First-principles data

Within r2SCAN, rhombohedral MgK2C2O6 [R-3m] is found to have a ρ of 2.811 g/cm3, an average nearest-neighbor distance of 1.627 Å, a lattice parameter a of 5.157 Å, a unit-cell edge length c of 17.13 Å and a ⟨d⟩ from the K site to its 6 NNs of 2.731 Å. In experiments on it, the density is 2.671 g/cm³ (single crystal) and a = 5.154, c = 17.288 Å (single crystal, synchrotron single-crystal XRD). Pd2AuAgSn4 [P-3m1] (+1.5% uniaxial strain along [0001], other dimensions held) was studied in r2SCAN, where its calculated band gap equals 0.00 eV. PdNiIn4 [P4/mmm] was studied in PBEsol+DMFT, where its long-time d-shell moment in the paramagnet (maximum over sites) equals 0.040 μB, its largest instantaneous d-shell magnetic moment equals 0.948 μB and its quasiparticle mass renormalisation equals 1.088. Within PBEsol, cubic CoRb2F6 [Fm-3m] (under uniaxial strain of -2.4% in the [001] direction) (remark: doubtful) is found to have a total energy per atom referenced to zero strain of 0.552 meV per atom and an axial stress under uniaxial loading (tensile positive) of -0.479 GPa. rhombohedral BiBa4O6 [R-3c] (-1.2% isotropic strain within the (10-10) plane) was studied in BLYP, where its D(E) averaged from about 0.4 eV below to about 0.4 eV above EF equals 0.236 states/eV per atom. monoclinic NiPtSi2 [Pm] (-1.6% isotropic strain within the (001) plane) was studied in SevenNet-l3i5 (machine-learned potential), where its volume per atom equals 13.5 A^3/atom. Within HSE06, K2AuCuSe2 [C2/m] (+1.5% biaxial strain in the (010) plane, other dimensions held) is found to have a calculated band gap of 2.38 eV. Within rev-vdW-DF2, orthorhombic MgSn2O3 [Pmn2_1] is found to have a volume per atom of 19.1 A^3/atom. Within r²SCAN-L, orthorhombic ordered Mg0.25Cd0.75ZrBi [Amm2] (remark: doubtful) is found to have a D(E) averaged from about 0.4 eV below to about 0.4 eV above EF of 0.487 states/eV per atom. Within SevenNet-0 (machine-learned potential), trigonal NiAlPt [P3m1] is found to have an elastic tensor component C44 of 29.52 GPa, a Poisson's ratio νH in the Hill approximation of 0.415, a longitudinal sound speed in the polycrystalline material of 4.505 km s⁻¹, a transverse sound velocity vt of the polycrystalline aggregate of 1.716 km s⁻¹ and a Debye temperature (elastic) of 240.2 K. CrAl5 [P-62m] was studied in PBEsol+SOC, where its magnetic moment per atom equals 0.19 μB/atom. Within PBEsol, Pd4Mn5 [Immm] (remark: not the ground state) is found to have a volume per atom of 14.1 A^3/atom. ScYAl2O6 [P-3m1] was studied in SevenNet-l3i5+D3(BJ) (machine-learned potential) (remark: without LO-TO splitting), where its top zone-centre optical mode equals 769 cm-1. Within PET-MAD-S 1.6+D3(BJ) (machine-learned potential), orthorhombic Br3F [Cmc2_1] (remark: without LO-TO splitting) is found to have a top zone-centre optical mode of 460 cm-1. cubic In2Ge2S7 [Fd-3m] was studied in r2SCAN, where its ρ equals 4.415 g/cm3, its average nearest-neighbor distance equals 2.453 Å, its lattice parameter a equals 12.17 Å and its average S-site bond length (first coordination sphere) equals 2.447 Å. Within r2SCAN, rhombohedral Fe2S3 (iron(III) sulfide) [R-3c] is found to have a ρ of 5.043 g/cm3, an average nearest-neighbor distance of 2.244 Å, a lattice parameter a of 5.818 Å, a unit-cell edge length c of 14.01 Å and a ⟨d⟩ from the S site to its 4 NNs of 2.249 Å. Experiment gives Fe2S3 (phase not stated) a density of 4.3 g/cm³ (293 K). orthorhombic ZnCs2S2 [Ibam] was studied in PBEsol, where its volume per atom equals 31.1 A^3/atom. Au3PS4 [I-42m] was studied in PBEsol, where its volume per atom equals 20.4 A^3/atom. Within vdW-DF3-opt1, orthorhombic Al6CuRu5 [Cmmm] is found to have a volume per atom of 13.2 A^3/atom. Within HSE06, Ti3CoPt2Si3 [P3m1] (+2% biaxial strain in the (0001) plane) is found to have a calculated band gap of 0.00 eV. rhombohedral AlSrB2O6 [R-3] (pressurized to 2 GPa) was studied in PBEsol, where its volume per atom equals 10.6 A^3/atom. Within r2SCAN, wolframite-type MnMoO4 [P2/c] (-2.25% biaxial strain in the (001) plane) is found to have a lattice parameter a of 4.649 Å, a b-axis lattice constant of 5.602 Å, a unit-cell edge length c of 5.043 Å, a ρ of 5.434 g/cm3, an average nearest-neighbor distance of 1.872 Å and a strain component in the direction normal to (001) of 1.761 %. Experimentally, unstrained MnMoO4 (C2/m) has a density of 4.05 g/cm³. Within WC, tetragonal Al3CoPt2 [P4/mmm] is found to have a calculated band gap of 0.00 eV. monoclinic Sn2HfS6 [C2/m] was studied in PBEsol (remark: doubtful: it includes the strain energy of another functional's geometry), where its E_form equals -0.79 eV per atom. Within B1WC, MgBe3Se4 [P-43m] (+3% biaxial strain in the (001) plane, other dimensions held) is found to have a calculated minimum direct band gap of 3.511 eV, a total energy per atom referenced to zero strain of 15.90 meV per atom and a mean biaxial stress (tension positive) of 4.340 GPa. monoclinic Al6Cu [C2/m] (pressurized to 5 GPa) was studied in r2SCAN, where its D(E) averaged from about 0.2 eV below to about 0.2 eV above EF equals 0.301 states/eV per atom. tetragonal AlNi2Pd [P4/mmm] was studied in PBEsol, where its longitudinal sound speed in the polycrystalline material equals 5.975 km s⁻¹, its transverse sound velocity vt of the polycrystalline aggregate equals 3.119 km s⁻¹ and its Debye temperature (elastic) equals 452.8 K. trigonal ordered Sc0.5Al2.5BN4 [P3m1] was studied in HSE06, where its electron band mass equals 0.85 m_0. Hf2Sn3S4Se6 [P3m1] (-0.75% biaxial strain in the (0001) plane) was studied in TASK, where its electron band mass equals 0.50 m_0. C14H12F12I2N2 [P-1] (at 6 GPa) was studied in r2SCAN (remark: doubtful), where its directionally averaged hole effective mass (harmonic mean) equals 3.030 m_0. rhombohedral In7P2As3Sb2 [R3m] (uniaxial strain ∥ [0001]: +1.5%, transverse dimensions constant) was studied in PBEsol, where its total energy per atom referenced to zero strain equals 1.965 meV per atom and its axial stress under uniaxial loading (tensile positive) equals 1.451 GPa. trigonal In2CuNi2 [P-3m1] (under biaxial strain of +3% in the (0001) plane, other dimensions fixed) was studied in MGGAC, where its calculated band gap equals 0.00 eV.